Crystal  Symmetry  System  Method  Remark  Highest-frequency Γ mode without LO–TO splitting [cm^-1]  expt.
ScAgMo2O8  I-4m2, No. 119  at 7.5 GPa  r2SCAN meta-GGA  without LO-TO splitting  978  -
MoSi2-type Au2Al  -  +2% biaxial strain in the (110) plane  PET-OMAD-S (machine-learned potential)  without LO-TO splitting  235  -
Cd5Se2Te3  R3m, No. 160  -  GGA-PBEsol  without LO-TO splitting  186  -
TaMn2  I4/mmm  -  PET-OMat-S (machine-learned potential)  without LO-TO splitting  244  -
W4S5Se3  P3m1, No. 156  -  rVV10  without LO-TO splitting  409  -
epsilon-Au3In  -  -1.5% biaxial strain in the (001) plane  GGA-PBEsol  without LO-TO splitting  167  -
RbCa2Cl5  Immm, No. 71  +1.2% shear strain between [010] and [100]  PET-OMAD-S (machine-learned potential)  without LO-TO splitting  252  -
wurtzite indium(III) antimonide  -  +1.5% shear strain between [0001] and [1-100]  SevenNet-0 (machine-learned potential)  without LO-TO splitting  154  unstrained InSb (F-43m): highest zone-centre phonon = 184.8 cm⁻¹
Zr3N2  R-3m, No. 166  -  HSE06 hybrid DFT  without LO-TO splitting  500  -
WRu2Ni  P4/mmm  -  HSE03  without LO-TO splitting  251  -
Mg2YFe2  I4/mmm, No. 139  -  HSE06 hybrid DFT  doubtful: the run may have ended in a false, metastable or unconverged electronic or spin state; without LO-TO splitting  298  -
Pd2P  Fm-3m, No. 225  -  PET-OMat-S (machine-learned potential)  without LO-TO splitting  257  -
Sr2LaYAg2Se6  Cm  on the lattice of Sr2YLuAg2Se6  GGA-PBEsol  without LO-TO splitting  207  -
LaLuCu2O2Se2  P4mm, No. 99  -2.4% uniaxial strain along [100]  GGA-PBEsol  without LO-TO splitting  506  -
beta-bismuth tetratitanate  -  -2% biaxial strain in the (001) plane  GGA-PBEsol  without LO-TO splitting  891  -
Rb2H2SSe  Pm, No. 6  -  SevenNet-l3i5 (machine-learned potential)  without LO-TO splitting  2798  -
laughing gas  Pnma, No. 62  at 1 GPa  HSE06+D3  without LO-TO splitting  2506  -
Ag2LuGaSe4  I-4, No. 82  -  HSE06 hybrid DFT  without LO-TO splitting  237  -
Hf2Si  I4/mcm  +2.4% biaxial strain in the (001) plane  GGA-PBEsol  without LO-TO splitting  359  -
C2HgN2  I-42d  at 2 GPa  rVV10  without LO-TO splitting  2201  C2HgN2 (I-42d) at ambient pressure: highest zone-centre phonon = 2194 cm⁻¹ (infrared spectroscopy)
MgScIrPt  P4mm, No. 99  -  PET-MAD-S 1.6 (machine-learned potential)  without LO-TO splitting  367  -
ZrMoSe3Te  P3m1, No. 156  +1.5% shear strain between [1-100] and [0001]  r2SCAN+rVV10  without LO-TO splitting  298  -
LaAuZnP2  P3m1, No. 156  -  r2SCAN meta-GGA  without LO-TO splitting  279  -
Ca2Au  Cmce, No. 64  -0.5% uniaxial strain along [100]  GGA-PBEsol  without LO-TO splitting  177  -
RuCo2Ga  Fm-3m  on the lattice of FeCo2Ga  HSE06 hybrid DFT  without LO-TO splitting  253  -
SrAg4Sb2  R-3m, No. 166  +1% uniaxial strain along [11-20]  PET-OMat-S (machine-learned potential)  without LO-TO splitting  132  -
Y2ZnGeO6  R-3  -  SevenNet-0 (machine-learned potential)  without LO-TO splitting  645  -
Sn4Si3C  P3m1, No. 156  +2.25% biaxial strain in the (0001) plane, other dimensions held  MACE-MPA-0 (machine-learned potential)  without LO-TO splitting  432  -
Na2HgSiS4  I-42m, No. 121  -  r2SCAN meta-GGA  without LO-TO splitting  528  -
CaCuPtSi2  I-4m2, No. 119  +2.4% biaxial strain in the (001) plane  HSE06 hybrid DFT  without LO-TO splitting  386  -
MgCd4SSe4  Imm2  -  r2SCAN meta-GGA  without LO-TO splitting  323  -
Ti2AgAl3  Cmmm, No. 65  -  HSE06 hybrid DFT  without LO-TO splitting  340  -